| compound | symmetry | system | experimental value | functional | remark | result |
|---|---|---|---|---|---|---|
| MoSiAs | P4/nmm | - | - | DFT-r2SCAN | - | volume 15 Å³/atom |
| NbRuPtIr intermetallic | P4mm | - | - | DFT-PBEsol | - | elastic Debye temperature 366.9 K |
| corundum-type Ga2O3 | - | - | bulk modulus 220 GPa (powder, synchrotron X-ray diffraction in a diamond-anvil cell) | DFT-PBEsol | - | bulk modulus 219 GPa |
| magnesium antimonide MgSb2 | I4/mcm | - | - | DFT-r2SCAN | - | formation energy 0.0 eV/atom |
| IrRhAl2 | P4/mmm | - | - | DFT-PBEsol | without LO-TO splitting | highest zone-center phonon frequency 343 cm-1 |
| 2H-SiC | P63mc | +1.6% biaxial strain in the (0001) plane | SiC (6H, P63mc): thermal conductivity 4.9 W/(cm K), or 490 W/(m K) (single crystal, in the basal plane, 300 K, n-type, N impurity 1e17 per cm3, longitudinal heat flow); unstrained SiC (4H, P63mc): thermal conductivity 4.9 W/(cm K) (300 K), thermal conductivity 345 W/(m K) (single crystal, along c, 300 K, semi-insulating) | DFT-PBEsol | - | lowest optical phonon at the zone centre (negative if imaginary) 253.9 cm⁻¹; mean lattice thermal conductivity at 300 K 371.7 W/(m K); lattice thermal conductivity across the c axis at 300 K 384.4 W/(m K); lattice thermal conductivity along the c axis at 300 K 346.3 W/(m K); mean lattice thermal conductivity at 300 K with a single isotope of each element 414.1 W/(m K) |
| ordered Mg0.5Zn0.5Se | R-3m | - | - | PBEsol+U | doubtful | hole mass (harmonic mean over directions) 0.539 m_e |
| potassium lithium telluride KLiTe | P4/nmm | under 1 GPa | - | DFT (LDA) | doubtful | hole mass (harmonic mean over directions) 0.585 m_e |